First-principles data

| compound | space group | system | functional | remark | calculated smallest direct gap [eV] | expt. |
|---|---|---|---|---|---|---|
| Ga2STe2 | Imm2 | - | DFT-HSE06 | - | 2.433 | - |
| brownmillerite Sr2In2O5 | Ima2 | +0.8% uniaxial strain along [100] | DSH | - | 3.572 | - |
| Na2ZnSiTe4 | I-4 | - | DSH | - | 3.052 | - |
| orthorhombic Bi2S3 | - | - | PBEsol+D3 | - | 1.307 | Bi2S3 (Pnma): smallest direct gap 1.7 eV (electrodeposited film) |
| Lu2AlInO6 | P21/c | - | r2SCAN0+SOC | - | 6.897 | - |
| wurtz-stannite Cu2ZnSiS4 | - | - | r2SCAN+D4 | - | 1.788 | smallest direct gap 3.39 eV (wurtz-stannite, single crystal, E perpendicular to c, extrapolated to 0 K, piezoreflectance) |
| MgCN2 | P63/mmc | under +2.25% shear between [1-100] and [0001] | GW (G0W0@PBEsol) | - | 6.251 | - |
| Cu2ZnSiSe2Te2 | Fmm2 | - | revTPSS | - | 0.311 | - |
| PbP2O6 | C2/m | - | DFT-r2SCAN | - | 5.174 | - |
| NaCaIrH6 | F-43m | - | DFT-HSE06 | - | 4.824 | - |
| HgBe4S5 | I-4m2 | -2% [110] uniaxial strain | DFT-HSE06 | - | 3.035 | - |
| ordered Cd0.75Zn0.25Te0.75S0.25 | Pmm2 | +1% [001] uniaxial strain | DD-RSH-CAM+SOC | - | 1.359 | - |
| Ba3ZnN2O | P4/mmm | - | evGW0@r2SCAN | - | 1.253 | - |
| Sn4S7Se | R3m | at 4.5 GPa | SCAN | - | 1.110 | - |
| CsLi2AsBr6 | R-3 | - | DFT-HSE06 | - | 3.994 | - |
| Cd2Be4SOTe4 | C2 | - | DFT-HSE06 | - | 1.592 | - |
| AgAlSiS4 | I-4 | -0.5% (001) biaxial strain | r2SCAN+D4 | - | 3.482 | - |
| In6PSb5 | C222 | P = 0.5 GPa | DFT-HSE06 | - | 0.405 | - |
| ordered SnS0.4Se0.4Te0.2 | R3m | +2.4% (10-10) biaxial strain | BLYP | doubtful: the gap is so narrow that the bands may be crossed or inverted | 0.260 | - |
| ottemannite (Sn2S3) | Pnma | - | PBEsol0 | - | 2.064 | - |
| Ga2AlP2As | Imm2 | - | DFT-r2SCAN | - | 2.156 | - |
| GaAl2As2Sb | Imm2 | +2.4% (010) biaxial strain | DFT-HSE06 | - | 1.592 | - |
| ScNbO4 | C2/m | on the lattice of AlNbO4 | DFT-PBEsol | - | 3.883 | unstrained ScNbO4 (monoclinic wolframite-type, P2/c): band gap 4.8 eV (powder, UV-vis diffuse reflectance) |
| wurtzite AlAs | P63mc | +2.4% uniaxial strain along [0001], other dimensions held | DFT-r2SCAN | - | 2.291 | unstrained AlAs (phase not stated): smallest direct gap 3.13 eV (4 K) |
| Hf2N2S | Immm | - | LC-ωPBE | - | 8.343 | - |
| AgAuO2 | Cmcm | - | DFT-HSE06 | - | 2.376 | - |
| wurtzite-kesterite Ag2ZnSiS4 | - | - | AM05 | - | 1.851 | band gap 3.28 eV (monoclinic, direct) |
| AgTaF6 | P42/mcm | - | DFT-r2SCAN | - | 3.976 | - |
| 2H-WS2 | P63/mmc | at 4.5 GPa | HSE06+D3(BJ) | - | 2.341 | WS2 (P63/mmc) at ambient pressure: smallest direct gap 1.97 eV (spectroscopic ellipsometry) |
| ordered MgS0.5Te0.5 | P3m1 | +2.25% biaxial strain parallel to (0001), zero out-of-plane strain | DFT-r2SCAN | - | 2.126 | - |
| BeC2 | P42/mnm | - | DFT-HSE06 | - | 2.968 | - |
| Cd3Sn3Se2Te4 | C2/m | lattice fixed to that of Pb3Sn3Se2Te4 | DFT-HSE06 | doubtful | 0.650 | - |